Calculations on substitutional Sb on the Zn site in MgZnS2 (space group P-4m2) (1 in 8) with AM05 yield a net spin magnetisation per cell of 0.998 μ_B and a largest on-site spin moment of 0.231 μ_B.
With HSE06, we obtain for substitutional Sr on the Ca site (site 3 of 3) in Ca3Gd4O9 (space group R3) (1 in 6) (remark: doubtful: it includes the strain energy of another functional's geometry) a ΔE_sub of 0.23 eV.
Calculations on substitutional Cl on the S site (next to 2 Cd and 2 Mg) in Mg3Cd3S2Te4 (space group P1) (1 in 6) with r2SCAN (remark: doubtful) yield a ΔE_sub of 0.85 eV.
Calculations on the (110) surface of SnTe3 (space group P4/nmm) (9.3 Å film) with PBEsol yield an E_surf of 0.24 J/m2.
Calculations on a sheet of UB2O6 with HSE06 yield an E_vac − E_VBM of 9.31 eV.
With r2SCAN+D3(BJ)-ATM, we obtain for the (001) surface of KCuS (space group Pnma) (6.2 Å film) an E_vac − E_VBM of 3.27 eV.
Calculations on Rb2TeO2F4 (space group C2/m) with r2SCAN yield a heat of formation of -2.24 eV per atom.
With HSEsol, we obtain for the (110) surface of Ti5Ru4Al (space group P4/mmm) (4.3 Å film) (remark: doubtful: it includes the strain energy of another functional's geometry) an E_surf of 2.58 J/m2.
With SevenNet-0 (machine-learned potential), we obtain for Rb4OBr2 (space group I4/mmm) a cell volume per atom of 38.1 Å³ per atom. In the lab, it shows a volume of 36.52 Å³/atom (diffraction).
With PBEsol, we obtain for Cl substituting for S (site 3 of 3) in RbTlS5 (space group Cm) (1 in 20) a net spin magnetisation per cell of 1 μ_B and a largest on-site spin moment of 0.161 μ_B.
With r2SCAN, we obtain for LaPd9In2 (space group P4/mmm) a unit cell dimension a of 4.107 Å and a lattice parameter c of 12.00 Å.
Calculations on La2AgAuSi2 (space group C2/m) with PET-OMAD-S (machine-learned potential) (remark: doubtful: the cell and its end members may not have kept one structure) yield a ΔE_mix vs. P63/mmc LaAuSi and P63/mmc LaAgSi of 2.063 meV per atom.
With r2SCAN+D3(BJ), we obtain for a neutral Ti-site vacancy (next to 3 N) in Ti4Si2CN (space group P-3m1) (32-atom cell) an electronic density of states near the Fermi level (within about 0.4 eV) of 0.373 states/eV per atom.
Calculations on the (100) surface of Mg2B (space group C2/m) (10.8 Å film) with HSE06 yield a work function φ of 3.49 eV.
Calculations on Ga2GeS (space group I-42d) with HSE06 yield a cell volume per atom of 22.3 Å³ per atom.
Calculations on C15 YbFe2 (space group Fd-3m) with LDA yield an electronic density of states near the Fermi level (within about 0.4 eV) of 3.546 states/eV per atom, a spin polarization near the Fermi level of -26.12 % and a largest on-site spin moment of 1.348 μ_B.
Calculations on a neutral Te vacancy in BaSrTe2 (space group R-3m) (28-atom cell) with WC yield a calculated HOMO-LUMO gap of 0.000 eV.
With r2SCAN, we obtain for substitutional W on the Mo site (6-fold site) in Mo3C2Si (space group P63/mmc) (1 in 24) (remark: doubtful: the cells may differ in a second way, such as a distortion that only some of them made, so their differences needn't come from the stated change) a unit cell dimension a of 3.096 Å, a lattice parameter c of 17.26 Å, a ⟨d⟩ from the doped site to its 6 NNs of 2.163 Å and a relative change in mean atomic volume of -0.156 %.
With r2SCAN, we obtain for a (100) film of Zn2Ge3O8 (about 10 Å thick (on the ordered crystal's own axes), with Cu for the outermost Zn) a total magnetic moment per atom of 0.08 Bohr magnetons per atom.
Calculations on TiTa3 (space group P4/mmm) with r2SCAN yield an electronic density of states near the Fermi level (within about 0.4 eV) of 1.449 states/eV per atom.
With PBEsol, we obtain for a neutral Zr vacancy (site 1 of 2) in ZrO2 (space group C2/m) (36-atom cell, O-rich) (remark: doubtful: two programs disagree under PBEsol) a ΔE_f of 7.68 eV.
Calculations on substitutional Si on the P site (next to 2 Al and 2 B) in GaAl3B2P6 (space group C2) (1 in 18) with PBEsol yield a ΔE_sub of 1.59 eV.
With PBEsol+DMFT, we obtain for a neutral vanadium-site vacancy (8-fold site) in V5P3N (space group P63/mcm) (36-atom cell) a highest long-lived on-site d-electron moment in the paramagnetic (PM) phase of 0.398 μ_B and a largest instantaneous d-shell magnetic moment of 1.895 μ_B.
With HISS, we obtain for a sheet of Li2ReBr6 (space group P-31m) (2 layers) (remark: not the ground state) a calculated bandgap energy of 3.47 eV.